Calculated properties

When HfSnS4 (P-3m1) is calculated with rev-vdW-DF2, the calculated band gap is 0.9 eV.

When anatase TiO2 (I41/amd) (+1% uniaxial strain along [110], other dimensions held) is calculated with GFN1-xTB (tight binding), the calculated band gap is 1.7 eV. In experiments on unstrained TiO2 (I41/amd), the optical gap is 3.2 eV (the edge, not the first allowed direct transition, at room temperature, by optical absorption).

When ZrGeO4 (Cmmm) is calculated with GW (G0W0@PBE), the calculated band gap is 2.8 eV.

We ran r2SCAN on cubic GaP and found that its calculated band gap is 1.9 eV. Experiment gives it a band gap of 2.3 eV (zincblende, 300 K).

We ran HSE06 on ZrS2 (P42/nmc) and found that its calculated band gap is 1.6 eV. Experiment gives ZrS2 (1T, P-3m1) a band gap of 1.68 eV.

When NbSnPb2O6 (P4/mmm) is calculated with PBEsol, the calculated band gap is 0.0 eV.

When GaInCu2O4 (Imm2) is calculated with HSE06, the calculated band gap is 1.9 eV.

We ran PBEsol0 on anatase HfO2 (I41/amd) and found that its calculated band gap is 6.8 eV. Experimentally, HfO2 (phase not stated) has a band gap of 5.9 eV.

When AlInPSb (Pmm2) (on the lattice of InGaPSb) is calculated with r2SCAN, the calculated band gap is 0.7 eV.

We ran GW (G0W0@PBE) on 6H-SiC (P63mc) and found that its calculated band gap is 2.9 eV. In the lab, it shows a band gap of 3.0 eV (6H, 300 K).

When Mo2W2TaC5 (P3m1) is calculated with PW91, the calculated band gap is 0.0 eV.

When Pd2CaAs2 (I4/mmm) (-1.5% biaxial strain in the (001) plane) is calculated with LDA, the calculated band gap is 0.0 eV. When unstrained Pd2CaAs2 (I4/mmm) is measured, the band gap is 0 eV (a metal, no gap).

We ran GLLB-SC on BiAu2AsO8 (C2) and found that its calculated band gap is 2.6 eV.

We ran LDA on CdK2F2Cl2 (P4/mmm) and found that its calculated band gap is 3.2 eV.

When Zr4CSb4 (I4/mmm) (on the lattice of Zr4CAs4) is calculated with HSEsol, the calculated band gap is 0.0 eV.

We ran TPSS on AuScGe (P63mc) (at 5 GPa) and found that its calculated band gap is 0.0 eV.